DFT results

Calculations on Ti2W3CN4 (P3m1) with revPBE yield a N(E) within ~0.4 eV of EF of 0.377 states/eV per atom.
With LAK, we obtain for a neutral Si interstitial in Pt4GeSi3 (Pmc21) (32-atom cell) a N(E) within ~0.4 eV of EF of 0.272 states/eV per atom.
Calculations on the neutral fluorine interstitial in Ca3Cu2O4Cl2 (I4/mmm) (44 atoms/cell) with r²SCAN yield a N(E) within ~0.4 eV of EF of 0.148 states/eV per atom.
Calculations on a neutral Ge vacancy in SnGeSe4 (P-3m1) (36-atom cell) with PBE+D3(BJ) yield a N(E) within ~0.4 eV of EF of 0.274 states/eV per atom.
With PBEsol, we obtain for NiCo2S4 (Fd-3m) a N(E) within ~0.4 eV of EF of 0.522 states/eV per atom.
Calculations on TiMoAl10 (P312) with PBE (remark: doubtful) yield a N(E) within ~0.4 eV of EF of 0.478 states/eV per atom.
Calculations on a lead-on-lithium substitution in LiTiO2 (I41/amd) (12.5% Pb-doped) with PBE yield a N(E) within ~0.4 eV of EF of 0.415 states/eV per atom.
Calculations on IrAl (R-3m) with vdW-DF-cx (remark: doubtful) yield a N(E) within ~0.4 eV of EF of 0.270 states/eV per atom.
Calculations on Si6C5Ge (Pmm2) with PBEsol yield a N(E) within ~0.4 eV of EF of 0.083 states/eV per atom.
Calculations on a neutral Ca vacancy in CaSb2 (P21/m) (24-atom cell) with PBEsol yield a N(E) within ~0.4 eV of EF of 0.300 states/eV per atom.
With LAK, we obtain for an aluminum-on-germanium substitution in Hf5Ge3 (P63/mcm) (8.33% Al-doped) a N(E) within ~0.4 eV of EF of 0.463 states/eV per atom.
With r²SCAN, we obtain for L12 TaCo3 a N(E) within ~0.4 eV of EF of 0.829 states/eV per atom.
Calculations on CuCr2Se4 (I41/amd) with MS2 yield a N(E) within ~0.4 eV of EF of 0.309 states/eV per atom, a spin polarisation in the vicinity of the Fermi level of 46.74 % and a maximum atom-resolved spin moment of 2.870 μ_B. In the lab, CuCr2Se4 (spinel, Fd-3m) shows an ordered moment of 2.3179 μB (for Cr, 298 K, B site).
With LDA, we obtain for Ta2NbIr (Fm-3m) a N(E) within ~0.4 eV of EF of 0.547 states/eV per atom.
With LDA, we obtain for Ti2Ni2GeSi (Pmn21) a N(E) within ~0.4 eV of EF of 0.520 states/eV per atom.
Calculations on a tin-on-gallium substitution in SrGaAl2Si (P-3m1) (substituted fraction x = 1/8) with r²SCAN yield a N(E) within ~0.4 eV of EF of 0.291 states/eV per atom.
With rSCAN, we obtain for an aluminum-on-boron substitution (site 3 of 3) in omega-WB2 (12.5% Al-doped) a N(E) within ~0.4 eV of EF of 0.388 states/eV per atom.
With PBE, we obtain for WMo3 (Immm) a N(E) within ~0.4 eV of EF of 0.594 states/eV per atom.
With PW91, we obtain for a zinc-on-iron substitution in L12 Ni3Fe (12.5% Zn-doped) a N(E) within ~0.4 eV of EF of 0.913 states/eV per atom, a spin polarisation in the vicinity of the Fermi level of -53.33 %, a total magnetization of the cell of 33.73 μ_B and a maximum atom-resolved spin moment of 2.861 μ_B.
Calculations on a neutral copper self-interstitial in Cu2HfP2 (P-3m1) (30 atoms/cell) with PBEsol yield a N(E) within ~0.4 eV of EF of 0.188 states/eV per atom.
Calculations on Ta3Ge4Si2 (C222) with SCAN yield a N(E) within ~0.4 eV of EF of 0.308 states/eV per atom.
With PBE, we obtain for CrSe (P63/mmc) (remark: not the ground state) a N(E) within ~0.4 eV of EF of 0.604 states/eV per atom, a spin polarisation in the vicinity of the Fermi level of 38.73 % and a maximum atom-resolved spin moment of 3.778 μ_B. As measured, it has an ordered moment of 2.9 μB (powder, for Cr, in the basal plane, neutron diffraction).
With optB86b-vdW, we obtain for BaAl2 (Fd-3m) a N(E) within ~0.4 eV of EF of 0.511 states/eV per atom.
Calculations on a silicon-on-germanium substitution (site 3 of 3) in ZrCo6Ge6 (P-31m) (substituted fraction x = 1/18) with r²SCAN yield a N(E) within ~0.4 eV of EF of 0.575 states/eV per atom.
With PBEsol, we obtain for Pt3In7 (Im-3m) (remark: doubtful) a N(E) within ~0.4 eV of EF of 0.278 states/eV per atom.
With PBEsol, we obtain for the neutral antimony vacancy in MgCuSb (I-4m2) ((001)-oriented, in-plane biaxial strain of -1.5%, supercell size 24 atoms) a N(E) within ~0.4 eV of EF of 0.173 states/eV per atom.
Calculations on Zr4C3N (Pm-3m) with PBE yield a N(E) within ~0.4 eV of EF of 0.200 states/eV per atom.
With PBEsol, we obtain for a niobium-on-titanium substitution in Ta2TiC3 (I4/mmm) (substituted fraction x = 1/5) a N(E) within ~0.4 eV of EF of 0.307 states/eV per atom.
With LDA, we obtain for PtNiSi2 (P4mm) a N(E) within ~0.4 eV of EF of 0.250 states/eV per atom.
With GFN1-xTB (tight binding), we obtain for the neutral sulfur vacancy (site 3 of 4) in NbW3S8 (Pmm2) (24 atoms/cell) a N(E) within ~0.4 eV of EF of 0.197 states/eV per atom.
Calculations on a hafnium-on-titanium substitution (next to 6 Ta and 8 W) in TiTaW2 (P-3m1) (16.7% Hf-doped) with r²SCAN yield a N(E) within ~0.4 eV of EF of 0.950 states/eV per atom.
Calculations on CuGaTe2 (R3m) with r²SCAN (remark: doubtful: the average over energy may be far from the value at the Fermi level itself, and can even change the other way) yield a N(E) within ~0.4 eV of EF of 0.166 states/eV per atom.